ZrO2 (C2/m); SCAN; calculated smallest valence-to-conduction band gap at the same k-point 5.150 eV; vs observed: ZrO2 (monoclinic, P21/c): smallest direct gap = 5.3 eV (electron energy loss spectroscopy)
Ge4SSe2Te (Pm, No. 6), +1% biaxial strain in the (001) plane; rev-vdW-DF2; calculated smallest valence-to-conduction band gap at the same k-point 0.713 eV
CdZn3Se3Te (Cm, No. 8), -1.2% uniaxial strain along [010]; HSE06@PBE; calculated smallest valence-to-conduction band gap at the same k-point 1.144 eV
ScInGaN3 (C2/c); HSEsol; calculated smallest valence-to-conduction band gap at the same k-point 2.632 eV
In3GaS6 (R3, No. 146), +1.5% biaxial strain in the (0001) plane; HSEsol; calculated smallest valence-to-conduction band gap at the same k-point 1.320 eV
GeSiO4 (Cmmm, No. 65), +2% biaxial strain in the (001) plane, other dimensions held; HSE03; calculated smallest valence-to-conduction band gap at the same k-point 4.205 eV
CaMgAsBr (Pmm2, No. 25), at 1 GPa; r2SCANh; calculated smallest valence-to-conduction band gap at the same k-point 2.228 eV
alpha-sodium disulfide (P-62m, No. 189); PBE; calculated smallest valence-to-conduction band gap at the same k-point 1.773 eV